Formula	Symmetry	Case	Functional	Remark	Result	measured
orthorhombic WSi₂O₆	C222	-	GGA-PBEsol	-	formation energy -2.32 eV/atom	-
HfV2Nb2N5	I4mm	-	SevenNet-l3i5 (machine-learned potential)	-	lowest optical phonon at the zone centre (negative if imaginary) 62.01 cm⁻¹	-
Cd2CrP2O9	Cc	-	PBE+U	-	volume 15.0 Å³/atom	-
Li2CdSiS4	I-4	-3% uniaxial strain along [001]	r²SCAN	-	energy relative to the unstrained cell 1.563 meV/atom; uniaxial stress, positive in tension -0.739 GPa	-
trigonal Ca₃MnNb₂O₉ (calcium manganese niobium oxide)	P3̄m1	-	r²SCAN	-	largest spin moment on one atom 4.440 μB	-
wurtzite MgTe	P63mc	-	GGA-PBEsol	-	shear modulus (Hill average) 11.13 GPa; Young's modulus (Hill average) 30.31 GPa; elastic constant C11 52.57 GPa; elastic constant C12 31.04 GPa; elastic constant C13 26.26 GPa	-
Pt2HgTe3	P-3m1	-	LDA	-	density of states within about 0.4 eV of the Fermi level 0.237 states/eV per atom	-
trigonal Hf₅VC₄ (hafnium vanadium carbide)	P3̄m1	-	LAK	-	calculated band gap 0.00 eV	-
CoAg	Cmmm	-	GGA-PBEsol	-	density of states within about 0.2 eV of the Fermi level 1.158 states/eV per atom; mean Fermi velocity 3.145 10⁵ m/s; spin polarisation near the Fermi level -74.97 %; largest spin moment on one atom 1.828 μB	-
half-Heusler MgCuBi	F-43m	+0.75% biaxial strain in the (110) plane	PET-OMAD-S (machine-learned potential)	without LO-TO splitting	highest zone-center phonon 192 cm-1	-
monoclinic Y₃Sc₂InN₆ (yttrium scandium indium nitride)	P2/m	+0.75% uniaxial strain along [100]	PW91	-	hole mass (harmonic mean over directions) 0.479 m_e	-
orthorhombic TaTi₃Si₄ (tantalum titanium silicide)	Pmmm	+3% biaxial strain in the (001) plane	r²SCAN	-	density of states within about 0.2 eV of the Fermi level 0.567 states/eV per atom; energy relative to the unstrained cell 11.83 meV/atom; mean in-plane stress, positive in tension 4.209 GPa	-
monoclinic SnReS₄ (tin rhenium sulfide)	P2/m	at 6 GPa	rev-vdW-DF2	-	calculated band gap 0.00 eV	-
hexagonal WMoSb₂I₂	P6̄m2	-	rev-vdW-DF2	-	density 8.979 g/cm³; mean distance to the nearest neighbour 2.799 Å; lattice constant a 3.393 Å; lattice constant c 14.41 Å; mean distance from the Sb site to its 3 nearest neighbours 2.776 Å	-
monoclinic Mg₂YNbO₆ (magnesium yttrium niobium oxide)	Cc	-	r²SCAN	doubtful	electron effective mass 4.49 m_e	-
IrMoSe₄ (iridium molybdenum selenide)	-	two-dimensional crystal	GGA-PBE	-	electron affinity 4.31 eV	-
tetragonal manganese(II) chromite (MnCr₂O₄)	I4₁md	-	LDA	-	formation energy -1.98 eV/atom	-
CuNb	Cmcm	-	GGA-PBE	-	calculated band gap 0.00 eV	-
NaAgNb2O6	R3	at 2 GPa	HSE06@PBE	-	calculated smallest direct gap 3.967 eV	-
rhombohedral C₂Si₅	R3m	-	PET-OMAD-S (machine-learned potential)	-	volume 14.6 Å³/atom	-
cubic Ag-Fe compound Ag₃Fe	Fm3̄m	-	r²SCAN	-	density of states within about 0.2 eV of the Fermi level 0.709 states/eV per atom; mean Fermi velocity 4.460 10⁵ m/s; spin polarisation near the Fermi level -60.39 %; largest spin moment on one atom 3.217 μB	-
hexagonal TiV₂AlC₂ (titanium vanadium aluminum carbide)	P6₃/mmc	-	GGA-PBE	-	magnetic moment 0.00 μB/atom	-
monoclinic ordered Hf₀.₅Zr₀.₅S₂	P2/m	+2% biaxial strain in the (100) plane	r2SCAN+rVV10	-	hole mass (harmonic mean over directions) 0.685 m_e	-
trigonal CsTlSnF₆ (cesium thallium tin fluoride)	P3m1	-	HSE	-	calculated band gap 6.26 eV	-
orthorhombic W-Mo compound WMo₂	Fmmm	+1.5% uniaxial strain along [001]	GGA-PBEsol	-	volume 15.5 Å³/atom	-
C15 ZrV₂	-	-1.2% biaxial strain in the (001) plane	r²SCAN	-	volume 16.4 Å³/atom	unstrained ZrV2 (Fd-3m): volume = 17.09 Å³/atom (diffraction)
tetragonal Hf₃Zr₃WN₇ (hafnium zirconium tungsten nitride)	I4mm	-	PET-OMAD-S (machine-learned potential)	-	volume 11.3 Å³/atom	-
cubic zirconium(IV) oxide	-	at 6 GPa	r²SCAN	-	volume 10.7 Å³/atom	ZrO2 (Fm-3m) at ambient pressure: volume = 10.99 Å³/atom (diffraction)
Sn3PbS4	Pm-3m	on the lattice of Sn3PbSe4	B3PW91	-	calculated band gap 0.00 eV	-
rhombohedral LiAuTaCl₆ (lithium gold tantalum chloride)	R3	-1% uniaxial strain along [1-100]	rev-vdW-DF2	doubtful: the average over energy may be far from the value at the Fermi level itself, and can even change the other way	density of states within about 0.2 eV of the Fermi level 0.627 states/eV per atom	-
orthorhombic ordered Ga₀.₅Al₀.₅	Cmmm	-	GGA-PBEsol	-	lattice constant a 8.103 Å; lattice constant b 11.51 Å; lattice constant c 2.906 Å; density 4.738 g/cm³; mean distance to the nearest neighbour 2.857 Å; shortest distance from Ga to another atom 2.839 Å	-
orthorhombic SrInCrO₄ (strontium indium chromium oxide)	Pnma	-	PBE+U	-	formation energy -2.14 eV/atom	-